DFT results

compound & space group & case & functional & remark & result & measured \\
\hline
SiAl7 & P4/mmm & - & BLYP & - & volume 17.4 Å³/atom & - \\
Si$_3$C$_5$ & #215 & - & GFN1-xTB (tight binding) & - & lowest optical phonon at the zone centre (negative if imaginary) 356.2 cm⁻¹ & - \\
cobalt(II) selenide & #63 & -1% biaxial strain in the (001) plane & PBE & - & density of states within about 0.4 eV of the Fermi level 0.935 states/eV per atom; largest spin moment on one atom 0.589 μB; energy relative to the unstrained cell 1.553 meV/atom; mean in-plane stress, positive in tension -1.644 GPa & - \\
CoNiSi & #156 & - & PBEsol & - & density 7.735 g/cm³; mean distance to the nearest neighbour 2.302 Å; lattice constant a 3.849 Å; lattice constant c 4.876 Å; mean distance from the Si site to its 14 nearest neighbours 2.580 Å & - \\
Ge$_3$C & #156 & +1.6% biaxial strain in the (0001) plane & PBE & - & volume 18.2 Å³/atom & - \\
Hf$_2$ZrSiO$_8$ & #119 & +0.75% biaxial strain in the (001) plane & HSE06 & - & calculated band gap 6.00 eV & - \\
SiO2 & P6322 & - & SCAN & - & volume 15.7 Å³/atom & SiO2 (P3221): volume = 12.55 Å³/atom (diffraction) \\
MnPtTe$_2$ & #164 & - & MACE-MPA-0 (machine-learned potential) & - & elastic constant C11 70.41 GPa; elastic constant C12 55.79 GPa; elastic constant C13 44.77 GPa; elastic constant C33 114.6 GPa; elastic constant C44 6.08 GPa & - \\
Ca$_2$TiCrO$_6$ & #123 & at 8 GPa & PBEsol & - & net magnetic moment 0.20 μB/atom & - \\
LiCdPO$_4$ & #82 & +0.8% biaxial strain in the (110) plane & MACE-MPA-0 (machine-learned potential) & - & energy relative to the unstrained cell 0.438 meV/atom; mean in-plane stress, positive in tension 0.632 GPa & - \\
MoZrSe4 & - & sheet, on the lattice of MoReSe4 & PW91 & - & work function 5.40 eV & - \\
CsOs2O6 & Fd-3m & +1% uniaxial strain along [001] & SevenNet-0 (machine-learned potential) & - & volume 15.1 Å³/atom & - \\
Sn$_3$STe$_2$ & #164 & - & SevenNet-l3i5 (machine-learned potential) & - & formation energy -0.32 eV/atom & - \\
molybdenum ditelluride & - & 2D slab, -1% biaxial strain in its plane & PBE & without LO-TO splitting & highest zone-center phonon frequency 282 cm-1 & - \\
InGa$_2$AlO$_6$ & #8 & +2% uniaxial strain along [001], other dimensions held & LDA & - & hole mass (harmonic mean over directions) 3.059 m_e & - \\
In$_5$Ga$_2$SbAs$_6$ & #160 & - & PBEsol & - & formation energy -0.17 eV/atom & - \\
ZrTa$_3$Si$_4$ & #25 & - & PBE & - & formation energy -0.31 eV/atom & - \\
GaSbSe$_2$Te & - & 2D slab, +4.5% biaxial strain in its plane & rSCAN & - & calculated band gap 0.32 eV & - \\
SnCuO2 & P4mm & - & PBE+D3(BJ) & doubtful & lattice constant c 4.131 Å & - \\
RuIr & #221 & - & PBE & - & volume 14.7 Å³/atom & - \\
NaLaZr$_2$O$_6$ & #8 & - & LDA & - & formation energy -3.47 eV/atom & - \\
Mg2SnTiO6 & Pmm2 & - & MACE-MPA-0 (machine-learned potential) & - & volume 13.8 Å³/atom & - \\
zinc-blende CuCl & F-43m & +1.5% uniaxial strain along [110] & PBE & without LO-TO splitting & highest zone-center phonon frequency 136 cm-1 & unstrained CuCl (F-43m): highest zone-centre phonon = 173 cm⁻¹ (single crystal, 80 K, Raman) \\
TaVSe$_5$ & #6 & at 2 GPa & PBE & - & density of states within about 0.2 eV of the Fermi level 0.593 states/eV per atom; spin polarisation near the Fermi level 27.93 %; largest spin moment on one atom 0.770 μB & - \\
Mn2AlO4 & Imma & +1% biaxial strain in the (001) plane & PBE & doubtful & density of states within about 0.4 eV of the Fermi level 0.344 states/eV per atom & - \\
NiAs-type nickel selenide & - & - & rSCAN & - & formation energy -0.27 eV/atom & NiSe (phase not stated): formation enthalpy = -14.1 kcal/mol (298 K) \\
CoCu & #194 & -0.8% uniaxial strain along [1-100] & PBEsol & - & lattice constant a 2.443 Å; lattice constant c 8.338 Å; density 9.381 g/cm³; mean distance to the nearest neighbour 2.443 Å; shortest distance from Co to its first shell of neighbours 2.443 Å; longest distance from Co to its first shell of neighbours 2.522 Å & - \\
As$_2$SeTe$_2$ & - & 2D slab, on the lattice of Sb2SeTe2 & PBEsol & - & ionization energy 5.32 eV & - \\
Hg7S6Se & Imm2 & - & r²SCAN & - & calculated band gap 0.00 eV & - \\
cesium niobate & #160 & - & PBEsol & doubtful: it includes the strain energy of another functional's geometry & formation energy -2.42 eV/atom & - \\
AuSn & #194 & on the lattice of PtSn & PBEsol & - & resistivity times mean free path, ρλ (in the basal plane) 9.949 10⁻¹⁶ Ω m²; resistivity times mean free path, ρλ (along c) 11.40 10⁻¹⁶ Ω m² & - \\
Sn$_2$CO$_6$ & #5 & - & LDA & - & mean electron effective mass 0.35 m_e & - \\